DFT results

| Compound | Space group | Case | Theory | Remark | Result | measured |
|---|---|---|---|---|---|---|
| Ta4Ir | No. 87 | - | vdW-DF2 | doubtful: it includes the strain energy of another functional's geometry | E_form -0.26 eV per atom | - |
| YZr4Ru5 | No. 123 | (110) surface, 9.2 Å film | r2SCAN | - | workfunction 4.11 eV | - |
| CaRh2Ge2 | No. 129 | (100) surface, 8.4 Å film | PBEsol | - | workfunction 4.06 eV | - |
| BeGeN2 | No. 33 | (010) surface, 11.8 Å film | vdW-DF2 | - | computed minimum direct band gap 2.614 eV | bulk BeGeN2 (Pmc21): band gap = 4.9 eV (powder, diffuse reflectance) |
| Y8Sb3PTe4 | No. 166 | V_Te^{0} center (site 1 of 2), 32-atom cell, from the pure elements | LDA | doubtful: it includes the strain energy of another functional's geometry | formation energy 4.10 eV | - |
| Zn2Al3 | P-3m1 | neutral B interstitial, 35-atom cell | LDA | - | near-Fermi-level density of states (DOS, window half-width ≈ 0.4 eV) 0.330 states/eV per atom | - |
| Cu2SnP2 | P-3m1 | (10-11) surface, 8.8 Å film | r2SCAN | - | computed band gap 0.00 eV | - |
| HfZrCS | No. 160 | - | MACE-MPA-0 (machine-learned potential) | - | G_VRH 104.6 GPa; E_Hill 261.5 GPa; elastic tensor component C11 336.1 GPa; elastic tensor component C12 110.0 GPa; elastic tensor component C13 96.40 GPa; elastic tensor component C33 292.6 GPa | - |
| Fe3Ir8 | C2/m | (100) surface, 8.1 Å film | HISS | - | near-Fermi-level density of states (DOS, window half-width ≈ 0.2 eV) 0.480 states/eV per atom; DOS spin polarization near EF 2.38 %; largest local magnetic moment (spin contribution) 3.667 μB | - |
| HgAlSCl | No. 156 | (11-20) surface, 5.4 Å film | r2SCAN | - | computed minimum direct band gap 3.090 eV | - |
| purple plague (AuAl2) | Fm-3m | Pb substituting for Al, 1 in 16 | HSE06 | doubtful: it includes the strain energy of another functional's geometry | substitution energy 1.56 eV | - |
| La2Sn2O7 | No. 227 | - | DD-RSH-CAM | - | computed largest Eg near the Fermi energy 5.657 eV; computed occupied-unoccupied gap 5.657 eV | band gap = 4.3 eV (pyrochlore) |
| ordered CuIn0.75Al0.25Se2 | No. 1 | Sn_In center (site 3 of 3), 1 in 6 | r2SCAN | - | a 5.756 angstrom; b-axis lattice constant 7.063 angstrom; c lattice constant 10.83 angstrom; average distance from the dopant site to its 4 nearest neighbors 2.721 angstrom; volumetric strain based on volume per atom 0.975 % | - |
| CdGe2O5 | P-1 | - | r2SCAN | - | a 5.347 angstrom; b-axis lattice constant 5.537 angstrom; c lattice constant 6.925 angstrom | - |
| Zr3S2Se4 | No. 156 | Sb_Se center (site 4 of 4), 1 in 16 | r2SCAN+D3(BJ) | doubtful: the moment doesn't fit the electron count, so bands are partly filled on this k-mesh | net magnetic moment of the simulation cell (spin only) 0.556 μB; largest local magnetic moment (spin contribution) 0.201 μB | - |
| BaNiSnGe2 | No. 107 | (100) surface, 6.9 Å film | BEEF-vdW | - | workfunction 3.67 eV | - |